formula; space group; system; functional; remark; result; observed
La6N2Se3S; C2; -; BLYP; doubtful: it includes the strain energy of another functional's geometry; formation energy -1.9 eV per atom; -
CuGaBr4; I-4; -; PET-OMAD-S+D3(BJ) (machine-learned potential); -; "shear modulus (Hill average) 10.30 GPa; Young's modulus (Hill average) 26.22 GPa; elastic constant C11 25.66 GPa; elastic constant C12 12.78 GPa; elastic constant C13 16.81 GPa; elastic constant C33 31.56 GPa"; -
AuZn; P213; -; WC; doubtful: the k-mesh, or the interpolation on it, may be too coarse; density of states within about 0.2 eV of the Fermi level 0.240 states/eV per atom; -
FePtNi10; C2/m; -2.4% uniaxial strain along [010]; DFT-PBEsol; -; "density of states within about 0.4 eV of the Fermi level 1.270 states/eV per atom; spin polarisation near the Fermi level -56.79 %; largest spin moment on one atom 2.919 μB; energy relative to the unstrained cell 3.289 meV/atom; uniaxial stress, positive in tension -3.910 GPa"; -
TaTiZnGa; I-4m2; -; DFT-r2SCAN; -; "density of states within about 0.2 eV of the Fermi level 0.537 states/eV per atom; mean Fermi velocity 4.578 10⁵ m/s; Drude plasma energy (mean over directions) 4.855 eV; Drude plasma energy (in the basal plane) 5.441 eV; Drude plasma energy (along c) 3.391 eV; resistivity times mean free path, ρλ (mean over directions) 10.65 10⁻¹⁶ Ω m²"; -
HfZr2TiN2; Pm; -; PBEsol+DMFT; -; calculated band gap 0.0 eV; -
Rb3Sc3TeSe5; Cm; -; vdW-DF3-opt1; -; calculated band gap 1.3 eV; -
InZr2Ti; P4/mmm; -; PET-MAD-S 1.6 (machine-learned potential); without LO-TO splitting; highest zone-center phonon frequency 204 cm⁻¹; -
Hf2GaN; Cm; -; GAM; -; density of states within about 0.4 eV of the Fermi level 0.331 states/eV per atom; -
B2 CoAl; Pm-3m; +1.5% shear strain between [001] and [110]; MS-B86bl; -; "density of states within about 0.2 eV of the Fermi level 0.415 states/eV per atom; mean Fermi velocity 2.899 10⁵ m/s; energy relative to the unstrained cell 1.288 meV/atom; shear stress 2.383 GPa"; -
BaCaPH; P63mc; -; DFT-PBEsol; -; static dielectric constant 13; -
Ni5Ge; C2/m; -; BEEF-vdW; -; formation energy -0.2 eV per atom; -
LaCu2Si; R-3m; -; DFT-r2SCAN; -; formation energy -0.4 eV per atom; -
TaIr; P4/mmm; -; optB88-vdW; without LO-TO splitting; highest zone-center phonon frequency 171 cm⁻¹; -
YScAl4; F-43m; -; DFT-HSE06; -; volume 19 Å³ per atom; -
LiSi2P3; Imm2; -; DFT-HSE06; -; calculated band gap 0.8 eV; -
AuCuGa2O4; P-6m2; at 4 GPa; DFT-HSE06; -; calculated band gap 1.5 eV; -
ScAgSe2; R3m; +3% uniaxial strain along [0001]; MS-B86bl; -; volume 24 Å³ per atom; -
Ta2NbWAg2; Cmmm; -; optPBE-vdW; -; volume 18 Å³ per atom; -
Ta2VC3; P4/nmm; -; PET-OMat-S (machine-learned potential); -; "elastic constant C44 144.3 GPa; Poisson's ratio (Hill average) 0.255; longitudinal speed of sound in a polycrystal 6.823 km/s; transverse speed of sound in a polycrystal 3.913 km/s; elastic Debye temperature 588.6 K"; -
Pb2CdSnTe4; R3m; -; DFT (LDA); -; calculated band gap 0.0 eV; -
Cs2ThBr3Cl2I; Fmm2; -; DFT-PBEsol; -; formation energy -2.0 eV per atom; -
MgHfNi2; Cmmm; -; SevenNet-l3i5 (machine-learned potential); -; highest zone-centre vibration of the computed cell 261.7 cm⁻¹; -
SrBiBS4; C2/m; -1.2% biaxial strain in the (100) plane; DFT-HSE06; -; calculated band gap 2.5 eV; -
HgAlInSe4; I-4; -; DFT-PBEsol; -; mean electron effective mass 0.11 electron masses; -
In4Al3GaO12; P-1; -; SevenNet-0 (machine-learned potential); without LO-TO splitting; highest zone-center phonon frequency 652 cm⁻¹; -
SrAuSb; P-6m2; +1.6% uniaxial strain along [11-20], other dimensions held; PBEsol+D3(BJ); -; density of states within about 0.2 eV of the Fermi level 0.175 states/eV per atom; -
mercury telluride (HgTe); F-43m; -4.5% biaxial strain in the (001) plane, other dimensions held; BEEF-vdW; without LO-TO splitting; highest zone-center phonon frequency 116 cm⁻¹; HgTe (zinc blende, F-43m): highest zone-centre phonon = 116 cm⁻¹ (film, 1.5 K, resonant Raman scattering)
HfSnS4; P2/m; -; r2SCAN+D3(BJ); -; "mean lattice thermal conductivity at 300 K 4.950 W/(m K); mean lattice thermal conductivity at 300 K with a single isotope of each element 4.993 W/(m K)"; -
ordered In0.5Al0.5Se; C2/c; -; AK13; -; mean electron effective mass 0.28 electron masses; -
Li2Cd2PSb; R3m; -; SevenNet-0 (machine-learned potential); -; formation energy -0.4 eV per atom; -
L12 Ni3Sn; -; +3% biaxial strain in the (001) plane, other dimensions held; HSE12; -; lowest optical phonon at the zone centre (negative if imaginary) 120.7 cm⁻¹; -